| crystal | space group | method | remark | calculated band-gap energy [eV] | observed |
|---|---|---|---|---|---|
| tetragonal yttrium oxyiodide | P4/nmm, #129 | G0W0 with spin-orbit coupling | - | 5.17 | - |
| trigonal BiHfSbO6 | P312, #149 | HSE06 | - | 3.77 | - |
| tetragonal KPdPS4 | P4_2/mnm, #136 | DD-r2SCANH with spin-orbit coupling | - | 3.45 | - |
| BaCu2S2 | Pnma | r²SCAN | - | 1.33 | band gap = 2.3 eV (α) |
| monoclinic barium hexathiohypodiphosphate | P2_1/c, #14 | HSEsol | - | 4.18 | band gap = 4.3 eV (powder, 295 K, UV-vis diffuse reflectance) |
| tetragonal mercury indium sulfide | I-42m, #121 | HSE06 | - | 1.99 | HgIn2S4 (spinel, Fd-3m): band gap = 2.0 eV |
| orthorhombic NaPrTc2O6 | Pmn2_1, #31 | HSE06 | 4f levels left out | 2.57 | - |
| orthorhombic H2Si3O5 | Ama2, #40 | r²SCAN | - | 7.51 | - |
| monoclinic Tl2CdBr4 | P2_1, #4 | HSE06 | - | 3.84 | - |
| triclinic NaYSi2O4(OH)4 | P1, #1 | HSE06 | - | 7.12 | - |
| BaSF | C2/m | HSE06 | - | 3.64 | band gap = 2.7 eV (optical reflectance) |
| rhombohedral NaMg4As3 | R-3m, #166 | HSE06 | - | 1.66 | - |
| Li5Ti3O8 | F222 | r2SCAN+U | - | 0.88 | - |
| AgBa2TaO6 | Fm-3m | HSE06 | - | 1.69 | - |
| Li7SiF3 | P4/mmm | HSE06 | - | 0.00 | - |
| tetragonal LaTeBr | P4/nmm, #129 | HSE06 | - | 1.16 | - |